DFT-r2SCAN run on thortveitite (Sc2Si2O7) finished: optical dielectric constant calculated with r2SCAN = 3.34
DFT-r2SCAN run on Cu2MgSiTe2S2 (space group C2) finished: optical dielectric constant calculated with r2SCAN = 7.68
DFT-r2SCAN run on Sr2ZnMoO6 (space group I4/m) finished: optical dielectric constant calculated with r2SCAN = 4.83
DFT-r2SCAN run on AgAlTe2 (space group I-42d) finished: optical dielectric constant calculated with r2SCAN = 7.53
DFT-r2SCAN run on Ti(CO3)2 (space group P21/c) finished: optical dielectric constant calculated with r2SCAN = 3.95
DFT-r2SCAN run on Ag2ZnSnTe4 (space group I-4) finished: optical dielectric constant calculated with r2SCAN = 11.21
DFT-r2SCAN run on wurtzite-stannite Cu2CdSiS4 finished: optical dielectric constant calculated with r2SCAN = 6.73
DFT-r2SCAN run on Ti3SnO8 (space group P2) finished: optical dielectric constant calculated with r2SCAN = 5.88
DFT-r2SCAN run on MgHgS2 (space group P-4m2) finished: optical dielectric constant calculated with r2SCAN = 5.64
DFT-r2SCAN run on Cu3VSe4 (space group P-43m) finished: optical dielectric constant calculated with r2SCAN = 7.74
DFT-r2SCAN run on Ag2VO2(PO4) (space group C2/m) finished: optical dielectric constant calculated with r2SCAN = 4.59
DFT-r2SCAN run on MgZnS2 (space group Pna21) finished: optical dielectric constant calculated with r2SCAN = 4.49
DFT-r2SCAN run on β-TaON (space group P21/c) finished: optical dielectric constant calculated with r2SCAN = 7.90
DFT-r2SCAN run on BaSi(PO4)2 (space group C2/m) finished: optical dielectric constant calculated with r2SCAN = 2.75
DFT-r2SCAN run on AgGaO2 (space group Pna21) finished: optical dielectric constant calculated with r2SCAN = 4.75
DFT-r2SCAN run on Mg6Se5S (space group C2/m) finished: optical dielectric constant calculated with r2SCAN = 5.61
DFT-r2SCAN run on Bi8VSb7O32 (space group P-1) finished: optical dielectric constant calculated with r2SCAN = 5.46
DFT-r2SCAN run on Ca4Al2Si2O11 (space group C2) finished: optical dielectric constant calculated with r2SCAN = 3.21
DFT-r2SCAN run on CeSiO4 (space group I41/amd) finished: optical dielectric constant calculated with r2SCAN = 5.19
DFT-r2SCAN run on inverse spinel Zn2SnO4 (space group Imma) finished: optical dielectric constant calculated with r2SCAN = 4.08; vs lab value: Zn2SnO4 (Fd-3m): electronic permittivity 4.06 (film, optical reflectance)
DFT-r2SCAN run on tetragonal BaTiO3 (space group P4mm) finished: optical dielectric constant calculated with r2SCAN = 5.45; vs lab value: electronic permittivity 5.3 (tetragonal perovskite, single crystal, ellipsometry)
DFT-r2SCAN run on Sr4SnO6 (space group R-3c) finished: optical dielectric constant calculated with r2SCAN = 3.63
DFT-r2SCAN run on Li2GeS3 (space group P61) finished: optical dielectric constant calculated with r2SCAN = 4.37
DFT-r2SCAN run on SrCaHf2O6 (space group Imm2) finished: optical dielectric constant calculated with r2SCAN = 4.08
DFT-r2SCAN run on Ba4SnS5 (space group I4) finished: optical dielectric constant calculated with r2SCAN = 5.30
DFT-r2SCAN run on PbSb2O6-type SrSb2O6 (space group P-31m) finished: optical dielectric constant calculated with r2SCAN = 3.21
DFT-r2SCAN run on Mg2In2Se5 (space group P-3m1) finished: optical dielectric constant calculated with r2SCAN = 6.30
DFT-r2SCAN run on RbNaO (space group P4/nmm) finished: optical dielectric constant calculated with r2SCAN = 3.11
DFT-r2SCAN run on SnSi2O6 (space group C2/c) finished: optical dielectric constant calculated with r2SCAN = 2.92
DFT-r2SCAN run on Ag2Al2Te3S (space group C2) finished: optical dielectric constant calculated with r2SCAN = 7.10
DFT-r2SCAN run on AgMgF3 (space group Pnma) finished: optical dielectric constant calculated with r2SCAN = 2.59
DFT-r2SCAN run on ZrRhAs (space group F-43m) finished: optical dielectric constant calculated with r2SCAN = 15.40